Simulation summary

Formula	Space group	System	Theory	Computed band-gap energy [eV]	experiment
trigonal Mg2Cd4S3Se3	P3m1	external pressure of 3 GPa	HSE06	2.18	-
GaBr2I	P-1	at 4 GPa	HSE06+D3	3.41	-
tetragonal MgZnO2	I4_1/amd	-	PBEsol	1.90	MgZnO2 (alloy, P63mc): band gap 4.5 eV (film)
tetragonal beryllium selenide	P4_2/mnm	uniaxial [001] strain of -2%	HSE06	3.72	unstrained BeSe (F-43m): band gap 4.0 eV
orthorhombic strontium hexafluorozirconate	Cmme	-	DD-RSH-CAM	12.71	-
orthorhombic AlB2N3	Imm2	-1.5% [010] uniaxial strain, lateral dimensions fixed	WC	3.08	-
trigonal Ta2Nb2VN5	P3m1	-	LDA	0.00	-
hexagonal MgRh5	P-62m	-	HSE03	0.00	-
tetragonal K2LiScI2Br4	I4/m	+1.5% biaxial (110) strain at constant perpendicular cell length	HSE06	4.13	-
In3GaS3Se3	R3	-3% biaxial strain in the (0001) plane	r2SCAN	0.00	-
TiMo2Al2	P4/mbm	-	LDA	0.00	-
TiFeIrGa	F-43m	-	HSE06	1.33	-
AuAlS2	Pccm	-	mTASK	2.39	-
trigonal Li3HfZr2Se6	P-31m	-	HSE06	0.00	-
ZrTiSnS6	P3m1	+1% uniaxial strain along [11-20]	HSE06+D3(BJ)	1.04	-
orthorhombic YGa2AlN4	Pmm2	lattice parameters set to ScGa2AlN4 values	rVV10	1.87	-
trigonal BaV2PdO8	P-3	-	HISS	4.09	-
L11 PtCu	R-3m	at 3 GPa	HSE06	0.00	-
Te2AsPSe	C2/m	-	GW (G0W0@r2SCAN)	0.57	-
KLaSn2O6	C2/m	on the lattice of KLaTi2O6	HSE06	4.70	-
orthorhombic VCr3	Immm	-	HSE12s	0.00	-
orthorhombic Cu3Al5	Cmm2	-	LDA	0.00	-
tetragonal TaPt	P4/nmm	(100)-plane biaxial strain: +1.5%	MS-B86bl	0.00	unstrained TaPt (phase not stated): band gap 0 eV (a metal, no gap)
trigonal NaFeO6I	P312	-	GW (G0W0@r2SCAN)	1.91	-
rhombohedral MgCd4Te5	R3m	uniaxial [1-100] strain of +2.25%	HSE06	1.63	-
monoclinic Au2Ga2Se3S	Pm	-	HSE06+D3	1.67	-
hexagonal La2Cu2I	P-6m2	-	HSE06	0.00	-
orthorhombic Ti3RuCN	Imm2	-	HSE06	0.00	-
stannite BeCu2SnS4	-	-	PBEsol	0.00	-
tetragonal Cd4SSe2Te	P4/mmm	-	HSE06	0.00	-
trigonal ZrPtS3Te	P3m1	-	HSE06	0.00	-
As2Te2Se	Immm	-	HSE06	0.00	As2Te2Se (amorphous): optical gap 0.89 eV (optical absorption edge)